Computed values

Task: estimate the DFT-r2SCAN result for the (1 1 0) surface plane of MgZrNi2Bi2 (I-42d, No. 122) (thickness t = 6.6 Å).
Answer: specific surface energy 1.24 J m⁻²

Task: estimate the DFT-r2SCAN result for ZrTi3V2C6 (C2/m, No. 12).
Answer: calculated band-gap energy 0.00 eV

Task: estimate the DFT-PBEsol result for v_{V}× (site 1 of 2) in V4Mo5 (C2/m, No. 12) (36-site supercell, μ_V at the V-rich limit).
Answer: energy of formation 3.82 eV

Task: estimate the DFT-r2SCAN result for the (11-20) surface plane of Y5N (R-3m, No. 166) (thickness t = 6.9 Å).
Answer: specific surface energy 1.20 J m⁻²

Task: estimate the PBEsol+DMFT result for Co_{Ge} in MnGaGe (P4/nmm, No. 129) (1 in every 8 substituted).
Answer: maximum long-time d-shell magnetic moment in the paramagnetic phase 2.088 μB and largest instantaneous d-shell magnetic moment 2.678 μB

Q: What does DFT-PBEsol give for the (1 1 0) surface plane of LaScAl2 (P4/mmm, No. 123) (thickness t = 7.5 Å)?
A: The electron work function is 3.49 eV.

Task: estimate the DFT-PBEsol result for ScAl2Te4 (Imma).
Answer: calculated band-gap energy 0.00 eV

Q: What does DFT-PBEsol give for Cu_{Ni}× (site 1 of 3) in CoNi3Cu2Al6 (Amm2, No. 38) (supercell of 24 atoms) (remark: doubtful)?
A: The total spin magnetic moment of the cell is 0.228 μB and the maximum local spin moment is 0.122 μB.

Task: estimate the PBEsol+DMFT result for CsTiTe2 (C2/c, No. 15).
Answer: maximum long-time d-shell magnetic moment in the paramagnetic phase 0.788 μB and largest instantaneous d-shell magnetic moment 1.655 μB

Q: What does HISS give for Ba_{La} in La2PdCu3As4 (P-4m2, No. 115) (1 in every 8 substituted)?
A: The electronic density of states near the Fermi level (within about 0.4 eV) is 0.253 states/eV per atom.

Q: What does DFT-r2SCAN give for a neutral Sn-on-Si antisite (site 3 of 6) in Si3Ge2Sn (Pm) (24-atom cell)?
A: The average outward relaxation of the first-neighbor shell around the defect is 0.141 Å and the displacement d_max of the most displaced host atom is 0.156 Å.

Task: estimate the DFT-PBEsol result for V_{Au}× (site 2 of 4) in Au7Ag3 (P-1, No. 2) (30-site supercell, μ_Ag at the Ag-rich limit).
Answer: energy of formation 0.85 eV

Task: estimate the DFT-HSE06 result for a (110) surface slab of Mn4FePtNi4 (around 9 Å in thickness, indices relative to the ordered structure's axes).
Answer: net magnetic moment μ 2.39 Bohr magnetons per atom

Task: estimate the BLYP result for Ti_{V} in CaVO2 (C2/m, No. 12) (1 in every 8 substituted) (remark: doubtful: the moment doesn't fit the electron count, so bands are partly filled on this k-mesh).
Answer: total spin magnetic moment of the cell 1.125 μB and maximum local spin moment 2.357 μB

Q: What does vdW-DF3-opt1 give for the (10-11) surface plane of LaAl2C2 (P-3m1, No. 164) (thickness t = 11.0 Å)?
A: The electron work function is 2.70 eV.

Q: What does HSE06@PBE give for the (0001) surface plane of ilmenite zinc metastannate (thickness t = 14.0 Å)?
A: The calculated smallest direct gap is 3.639 eV.
In experiments on bulk ZnSnO3 (R-3), the band gap is 3.7 eV (powder, optical absorption).

Q: What does DFT (LDA) give for BaPdMnGa (Cm, No. 8)?
A: The net magnetic moment μ is 0.84 Bohr magnetons per atom.

Q: What does DFT-r2SCAN give for NaBaHgSb (F-43m, No. 216)?
A: The lattice parameter a is 8.051 Å.

Task: estimate the DFT-r2SCAN result for the (10-10) surface plane of YNi2CuGa4 (R-3m, No. 166) (thickness t = 3.5 Å).
Answer: ⟨dNN⟩ 2.423 Å, slab thickness between the outermost nuclei 4.267 Å and closest atom–atom distance 2.286 Å

Q: What does DFT-HSE06 give for Pb substituting for Nb in Mg4ZrNb3N8 (R-3m) (1 in 6)?
A: The energy of substitution is 6.73 eV.

Q: What does DFT-HSE06 give for the (1 0 0) surface plane of Cd3Zn2SeTe4 (I-4m2, No. 119) (thickness t = 4.4 Å)?
A: The electron affinity χ is 3.31 eV.

Task: estimate the MACE-MPA-0 (machine-learned potential) result for a neutral Ru vacancy (14-fold site) in Ru3IrCu2Al6 (P4/mmm) (48-atom cell, from the pure elements).
Answer: energy of formation 1.47 eV

Task: estimate the r2SCAN+rVV10 result for the (0 0 1) surface plane of Ru2Si (C2/m, No. 12) (thickness t = 21.7 Å).
Answer: electronic density of states near the Fermi level (within about 0.2 eV) 0.642 states/eV per atom

Task: estimate the DFT-PBEsol result for NiPt3TiSi3 (Cmm2, No. 35).
Answer: volume per atom 13.7 Å^3/atom